{"compound": "KNaZn2F6", "space_group": "Fm-3m", "system": "-1.5% uniaxial strain along [001]", "method": "GGA-PBE", "effective mass of electrons [mₑ]": 0.45}
{"compound": "CaTiO3", "space_group": "R3m", "method": "HSEsol", "calculated band gap Eg [eV]": 3.78, "observed": "CaTiO3 (Pnma): band gap 3.3 eV (powder, diffuse reflectance)"}
{"compound": "monoclinic Mo3W3Ta", "space_group": "Cm, No. 8", "method": "SevenNet-0 (machine-learned potential)", "bulk elastic modulus [GPa]": 265}
{"compound": "3R-CuInO2", "method": "HSE", "calculated direct band gap [eV]": 2.407}
{"compound": "rhombohedral ordered Sc0.5Al0.5N", "space_group": "R-3m, No. 166", "method": "GGA-PBEsol", "remark": "without LO-TO splitting", "highest-frequency Γ mode without LO–TO splitting [cm-1]": 681}
{"compound": "orthorhombic ordered Sc0.4In0.2Al0.4N", "space_group": "Immm, No. 71", "method": "GGA-PBEsol", "effective mass of electrons [mₑ]": 0.65}
{"compound": "trigonal AlBNP", "space_group": "P3m1, No. 156", "method": "MACE-MPA-0 (machine-learned potential)", "enthalpy of formation [eV per atom]": -0.71}
{"compound": "Pb2AlNbO6", "space_group": "P4/mmm", "method": "GGA-PBE", "calculated band gap Eg [eV]": 0.97}
{"compound": "AlPN2", "system": "two-dimensional crystal, under an in-plane biaxial strain of +0.8%", "method": "GGA-PBE", "mean NN distance [Å]": 1.732, "thickness between the outermost atoms [Å]": 3.558, "shortest P–neighbor distance in the first coordination shell [Å]": 1.653, "longest P–X distance (X = first-shell neighbor) [Å]": 1.786}
{"compound": "monoclinic VCrS4", "space_group": "P2/m, No. 10", "system": "biaxially strained by -4.5% in the (001) plane", "method": "optB88-vdW", "max. atomic spin moment ms [μB]": 1.312}
{"compound": "GdYO2", "space_group": "R3m", "system": "+1% biaxial strain in the (0001) plane", "method": "MACE-MPA-0 (machine-learned potential)", "elastic strain energy [meV/atom]": 1.990, "average in-plane stress (σxx + σyy)/2 (tensile > 0) [GPa]": 1.628}
{"compound": "tetragonal GaNi6Si", "space_group": "P4/mmm, No. 123", "method": "LDA", "calculated band gap Eg [eV]": 0.00}